{"formula": "BNH2", "sg": "R3m", "xc": "r²SCAN+rVV10", "volume [Å³ per atom]": 6, "lab value": "BNH2 (P43212): volume = 10.14 Å³/atom (diffraction)"}
{"formula": "trigonal Sn2Te3I4", "sg": "P-3m1", "xc": "rev-vdW-DF2", "density [g/cm³]": 5.45, "energy above competing phases [meV/atom]": 42}
{"formula": "orthorhombic InF", "sg": "Cmcm", "xc": "r²SCAN+rVV10", "formation energy [eV per atom]": -1.8}
{"formula": "Pt4ZnAlSi", "sg": "P4/mmm", "xc": "DFT-PBEsol", "resistivity at 300 K of a square wire 8 nm wide, with spin-orbit coupling [μΩ cm]": 12.4}
{"formula": "Lu2Ni3Zn14", "sg": "R-3m", "xc": "a learned potential, quasi-harmonic to first order, on a structure that the potential relaxed and DFT didn't", "mean linear thermal expansion at 300 K by a learned potential [10⁻⁶/K]": 16.9, "mean linear thermal expansion from 300 to 1000 K by a learned potential [10⁻⁶/K]": 17.5, "mean Grüneisen parameter at 300 K by a learned potential": 1.91, "thermal pressure coefficient at 300 K by a learned potential [MPa/K]": 5.09, "thermal expansion along a at 300 K by a learned potential [10⁻⁶/K]": 16.9, "thermal expansion along b at 300 K by a learned potential [10⁻⁶/K]": 16.9}
{"formula": "Cs2CdI2Cl2", "sg": "I4/mmm", "xc": "DFT-r2SCAN", "electronic permittivity by r2SCAN": 3.27}
{"formula": "trigonal GaSe", "sg": "P-3m1", "xc": "HSE06+D3", "volume [Å³ per atom]": 24, "lab value": "GaSe (P63/mmc): volume = 24.13 Å³/atom (diffraction)"}
{"formula": "tetragonal Li4Zn3Ga", "sg": "P-4m2", "xc": "DFT-r2SCAN", "volume [Å³ per atom]": 14}